Simulation summary

| crystal | symmetry | system | method | magnetic moment per atom [μ_B/atom] | measured |
|---|---|---|---|---|---|
| FeCoPtNi | Pmmm | +1.5% uniaxial strain along [010] | GGA-PBEsol | 1.39 | unstrained FeCoPtNi (alloy, Fm-3m): saturation moment per atom = 1.452 μB (50 K, isothermal magnetization) |
| MnBi₂O₆ | P3̄1m | - | r²SCAN+rVV10 | 0.32 | - |